1. WC-type chromium monocarbide (No. 187): DFT-r2SCAN (remark: doubtful: it includes the strain energy of another functional's geometry) E_f 0.06 eV per atom
2. orthorhombic Cd2Sn2S3Te (No. 47): PET-OMat-S (machine-learned potential) average volume per atom 24.9 Å3/atom
3. Hg2Mg4Se3Te3 (P3m1): RPBE+D4+SOC average volume per atom 30.1 Å3/atom
4. monoclinic Ir7Ni (No. 12), biaxially strained by +1.2% in the (100) plane: DFT-PBEsol a 9.275 angstrom, unit cell dimension b 5.440 angstrom, c 4.701 angstrom, mass per unit volume 20.90 g/cm³, nearest-neighbor distance averaged over all atoms 2.681 angstrom, smallest first-neighbour distance of iridium 2.677 angstrom
5. trigonal Al2InN3 (No. 164), (0001) biaxial strain, ε∥ = +2%, ε⊥ = 0: HSE06@PBE theoretical Eg 3.16 eV
6. hexagonal RbGe3VO9 (No. 188): PBE+U a 7.050 angstrom, c 10.03 angstrom
7. monoclinic AsAl2BN4 (No. 6): DFT-PBE average distance from the As site to its 4 nearest neighbors 2.059 angstrom
8. In2AlP2As (Imm2), -1% uniaxial strain along [010]: DFT-PBE average volume per atom 25.4 Å3/atom
9. rhombohedral MgScAlO4 (No. 160): MACE-MPA-0+D3(BJ) (machine-learned potential) average volume per atom 11.4 Å3/atom
10. Si2GeSn (Pmm2): DFT-PBE (remark: without LO-TO splitting) highest Γ-point phonon frequency 431 1/cm
11. trigonal Zn3In2S6 (No. 156), biaxially strained by +2.4% in the (0001) plane: PBE+D3(BJ) theoretical Eg^dir 0.309 eV; vs experiment: unstrained Zn3In2S6 (P3m1): band gap 2.8 eV (optical absorption)
12. monoclinic FeNbSe4 (No. 8), biaxially strained by +0.5% in the (100) plane: DFT (LDA) (remark: doubtful: it includes the strain energy of another functional's geometry) energy difference ΔE with respect to the unstrained lattice 1.222 meV atom⁻¹
13. tetragonal K2CdSiSe4 (No. 82): PET-MAD-S 1.6 (machine-learned potential) average volume per atom 29.8 Å3/atom
14. trigonal V2Sn3S8Se2 (No. 156), biaxially strained by -3% in the (0001) plane: DFT-r2SCAN N(E) within ~0.4 eV of EF 0.328 states/eV per atom, spin polarization near the Fermi level 75.59 %, largest on-site spin moment 1.312 μB
15. orthorhombic W2Ru3 (No. 69), in the unit cell of W2Mo3: DFT (LDA) N(E) within ~0.2 eV of EF 1.520 states/eV per atom
16. KLaHf2O6 (Amm2): SevenNet-l3i5 (machine-learned potential) E_f -3.30 eV per atom